Calculated properties

r²SCAN run on rock-salt InN in Fm-3m finished: bulk modulus = 186 GPa; vs measured: bulk modulus 163 GPa (rock-salt, high-pressure phase, zero-pressure value, energy-dispersive XRD)
r2SCAN+U run on monoclinic ZnNiSi2O6 in #15 (remark: without LO-TO splitting) finished: highest zone-center phonon frequency = 1066 cm-1
r2SCAN+rVV10 run on rhombohedral As2Te2Se in #166 finished: calculated band gap = 0.59 eV; vs measured: As2Te2Se (amorphous): optical gap 0.83 eV (298 K, glass; edge at 15% transmission, 0.178 cm thick (absorption about 8 cm-1), optical transmission)
r2SCAN, for the best-conducting or the mean polarisation run on tetragonal WZnAl2 in #139, wavelength: 633, thickness: 10 (remark: above a zero of ε1 at 0.47 eV that is too damped to count) finished: energy of the lowest plasmon for the best-conducting or the mean polarisation = 18.64 eV
HSE06+D3 run on Cu2ZnSiSe4 in Pmn21 finished: net magnetic moment = 0.00 μB/atom
HSE06 run on orthorhombic BaLaInO4 in #29 finished: formation energy = -2.58 eV/atom
r²SCAN run on tetragonal Fe8Zn in #139 finished: formation energy = 0.01 eV/atom
r²SCAN run on cubic NaSr4B3N6 in #229 finished: net magnetic moment = 0.00 μB/atom
r²SCAN run on orthorhombic Cu2GeSeS2 in #44 finished: free path beyond which half of the heat is carried at 300 K by the Boltzmann equation in r2SCAN = 96.6 nm, share of the heat-carrying phonons' scattering that is by four-phonon collisions at 300 K by the Boltzmann equation in r2SCAN = 13.7 %
r2SCAN+rVV10 run on orthorhombic CuMg2InSe4 in #31, ISPIN = 1 finished: density = 4.49 g/cm³, cohesive energy = 3.62 eV/atom
r²SCAN run on LaMnSi2 in Cmcm, (170) surface finished: surface energy = 1.19 J/m2
r2SCAN+rVV10 run on Li2BeSiS4 in I-4 finished: bulk modulus = 56 GPa
Boltzmann equation in r2SCAN run on monoclinic TiGe2O6 in #15 finished: share of the lattice thermal conductivity that is tunnelling between modes at 300 K by the Boltzmann equation in r2SCAN = 13.75 %, ratio of the best direction's lattice thermal conductivity to the worst's at 300 K by the Boltzmann equation in r2SCAN = 1.96, lattice thermal conductivity in r2SCAN at 300 K in the worst direction = 2.48 W/(m K), mean width of the phonons, as a share of their frequency, at 300 K by the Boltzmann equation in r2SCAN = 2.74 %, mean lattice thermal conductivity at 300 K by the Boltzmann equation in r2SCAN = 3.36 W/(m K)
r2SCAN+rVV10 run on monoclinic Pr3Mg7In4 in #12 finished: bulk modulus = 50 GPa
r²SCAN run on tetragonal Hf4NbN4 in #87 finished: calculated band gap = 0.00 eV
r²SCAN run on ScRuB4 in Cmmm finished: shear modulus = 185 GPa, Young's modulus = 443 GPa
r2SCAN+rVV10 run on YAlO3 in Pnma finished: net magnetic moment = 0.00 μB/atom
r²SCAN run on tetragonal ScAgAl2 in #123, (221) face finished: work function = 3.85 eV
Meep, on r2SCAN run on monoclinic MnNi3Ga in #15 finished: wire-grid extinction ratio at 248 nm = 24.7 dB, wire-grid transmittance at 248 nm = 45 %
r²SCAN run on monoclinic Tl2CuAsO4 in #4 finished: net magnetic moment = 0.00 μB/atom
MPB, on r2SCAN with the gap of HSE06 run on orthorhombic InSbS3 in #36 (remark: the shortest wavelength that was tried) finished: shortest wavelength at which a waveguide's dispersion is anomalous = 1323 nm
r2SCAN+rVV10 run on hexagonal Tm3NiRhIn4 in #174, (20-21) face, ISPIN = 1 finished: surface energy = 1.50 J/m2
r²SCAN run on tetragonal NiZn4 in #87 finished: net magnetic moment = 0.00 μB/atom
HSE06 run on tetragonal AgAl3As2Se2 in #115 finished: complexity factor of the electrons in HSE06 = 0.9, electron mass in HSE06, in the lightest direction = 0.16 mₑ, electron mass in HSE06, in the heaviest direction = 0.20 mₑ, least vertical distance from the electrons' band to the next, near its edge, in HSE06 = 0.11 eV, assured complexity factor of the electrons in HSE06 = 0.9, assured density-of-states mass of the electrons in HSE06 = 0.17 mₑ
r2SCAN with independent particles and HSE06's gap run on orthorhombic Na5AsSe4Br2 in #38 finished: spread of the onset of absorption between polarisations = 0.34 eV, electronic permittivity by independent particles = 3.94, limiting solar efficiency of a film 500 nm thick = 8.4 %, absorption coefficient at 589 nm = 0.00 per μm
r²SCAN run on tetragonal FeCo5Al4 in #123, (110) face finished: surface energy = 2.33 J/m2
r2SCAN+rVV10 run on BaPdIn3 in I4mm finished: net magnetic moment = 0.00 μB/atom
r²SCAN run on UHf4N5 in R-3m finished: bulk modulus = 255 GPa
r²SCAN run on Ti5N2 in C2/c finished: shear modulus = 97 GPa, Young's modulus = 247 GPa
PBEsol run on D019 YAl3 in P63/mmc finished: phonon-limited resistivity at 300 K = 18.0 μΩ cm
r2SCAN+rVV10 run on monoclinic InGa2Sb3 in #9 finished: lattice thermal conductivity in its best direction at 300 K by the Boltzmann equation in r2SCAN = 14.00 W/(m K)
HSE06, of the electrons alone, at long wavelengths run on kesterite Cu2ZnGeS4 in I-4 finished: birefringence = 0.004, refractive index = 2.545; vs measured: refractive index 2.65 (at 886 nm, variable-angle spectroscopic ellipsometry)